Computed values

PdPtGeSi (Pc) (2 + 2 superlattice) was studied in DFT (PBE), where its DOS within ~0.4 eV of EF equals 0.297 states/eV per atom. HfZrSeSTe2 (Pm) (1 + 1 superlattice) was studied in PBE+D3(BJ), where its DOS within ~0.4 eV of EF equals 0.235 states/eV per atom. Within DFT (PBEsol), SnPbGeSi (#115) (4 + 4 superlattice) (remark: doubtful: the k-mesh, or the interpolation on it, may be too coarse) is found to have a DOS within ~0.4 eV of EF of 0.100 states/eV per atom. FeB-type titanium monosilicide was studied in rSCAN, where its DOS within ~0.4 eV of EF equals 0.368 states/eV per atom. Within SCAN, CoNiCu2 (#99) is found to have a DOS within ~0.4 eV of EF of 0.732 states/eV per atom, a spin polarization around the Fermi energy of -60.16 % and a largest atomic spin magnetic moment of 1.974 Bohr magnetons. Ba2TaSnO6 (#123) (2 + 2 superlattice) was studied in DFT (r2SCAN), where its DOS within ~0.4 eV of EF equals 0.148 states/eV per atom. Within revPBE, Pd (palladium) (remark: doubtful) is found to have a DOS within ~0.4 eV of EF of 1.607 states/eV per atom. Within DFT (PBE), hcp hafnium metal (#194) is found to have a DOS within ~0.4 eV of EF of 0.909 states/eV per atom, a direction-averaged ωp of 4.160 eV, an ωp (basal plane) of 4.092 eV, an ωp ∥ c of 4.292 eV, a ρ0λ averaged over transport directions of 13.81 10⁻¹⁶ Ω m² and a basal-plane resistivity scaling figure of merit (ρ0λ) of 15.11 10⁻¹⁶ Ω m². TaNbW2S4Se4 (#6) (1 + 1 superlattice) was studied in DFT (r2SCAN), where its DOS within ~0.4 eV of EF equals 0.393 states/eV per atom. Within DFT (LDA), TaVNbCN2 (#38) (2 + 2 superlattice) is found to have a DOS within ~0.4 eV of EF of 0.304 states/eV per atom. Within DFT (PBEsol), GaAlCO (#156) (remark: doubtful) is found to have a DOS within ~0.4 eV of EF of 0.108 states/eV per atom. Within DFT (PBEsol), Y2Fe2CuNi6Pt (#187) (1 + 1 superlattice) is found to have a DOS within ~0.4 eV of EF of 0.963 states/eV per atom, a spin polarization around the Fermi energy of -41.29 % and a largest atomic spin magnetic moment of 2.611 Bohr magnetons. Within WC, SrPdPt (P-4m2) (2 + 2 superlattice) is found to have a DOS within ~0.4 eV of EF of 0.540 states/eV per atom. NiB (nickel monoboride) (#63) was studied in DFT (PBE), where its DOS within ~0.4 eV of EF equals 0.311 states/eV per atom. EuSrAu2As2 (#164) was studied in rSCAN, where its DOS within ~0.4 eV of EF equals 0.599 states/eV per atom, its spin polarization around the Fermi energy equals 73.48 % and its largest atomic spin magnetic moment equals 6.510 Bohr magnetons. ZrSnSe2S2 (P2/m) (4 + 4 superlattice) was studied in DFT (PBEsol) (remark: doubtful: the k-mesh, or the interpolation on it, may be too coarse), where its DOS within ~0.4 eV of EF equals 0.206 states/eV per atom. Within DFT (r2SCAN), HfTiN2 (#12) is found to have a DOS within ~0.4 eV of EF of 0.378 states/eV per atom. Within DFT (PBEsol), WRe3 (P-6m2) is found to have a DOS within ~0.4 eV of EF of 0.964 states/eV per atom. Within DFT (r2SCAN), BaSrPt2Al2 (Pmm2) (1 + 1 superlattice) is found to have a DOS within ~0.4 eV of EF of 0.642 states/eV per atom. FeCoPtNi (#160) was studied in DFT (r2SCAN), where its DOS within ~0.4 eV of EF equals 1.038 states/eV per atom, its spin polarization around the Fermi energy equals -71.03 % and its largest atomic spin magnetic moment equals 3.079 Bohr magnetons. Within DFT (PBEsol), Ge (germanium) is found to have a DOS within ~0.4 eV of EF of 0.042 states/eV per atom. TaNbVC2 (#160) was studied in DFT (PBEsol), where its DOS within ~0.4 eV of EF equals 0.417 states/eV per atom. TaNbAsP (#25) (1 + 1 superlattice) was studied in DFT (LDA), where its DOS within ~0.4 eV of EF equals 0.253 states/eV per atom. Within rev-vdW-DF2, NbWS2Se2 (#6) is found to have a DOS within ~0.4 eV of EF of 0.442 states/eV per atom. GaSbAl2N2As2 (#156) (1 + 1 superlattice) was studied in DFT (PBEsol), where its DOS within ~0.4 eV of EF equals 0.139 states/eV per atom. Within DFT (PBE), L10 CoPt (1 + 1 superlattice) is found to have a DOS within ~0.4 eV of EF of 1.181 states/eV per atom, a spin polarization around the Fermi energy of -60.48 % and a largest atomic spin magnetic moment of 1.939 Bohr magnetons. In the lab, CoPt (P4/mmm) shows an ordered moment of 1.7 μB (for Co, on a powder). CoNiTe4 (#164) (2 + 2 superlattice) was studied in DFT (PBE), where its DOS within ~0.4 eV of EF equals 0.565 states/eV per atom. W2VCrN4 (#10) (1 + 1 superlattice) was studied in DFT (PBE), where its DOS within ~0.4 eV of EF equals 0.539 states/eV per atom. HfCo2Ge (P4/mmm) was studied in RPBE, where its DOS within ~0.4 eV of EF equals 0.802 states/eV per atom. HfZrH4 (#166) was studied in AM05, where its DOS within ~0.4 eV of EF equals 0.293 states/eV per atom. Within DFT (LDA), HfZrTa2Se8 (#10) is found to have a DOS within ~0.4 eV of EF of 0.412 states/eV per atom. Within DFT (PBE), ε-trinickel nitride is found to have a DOS within ~0.4 eV of EF of 0.611 states/eV per atom.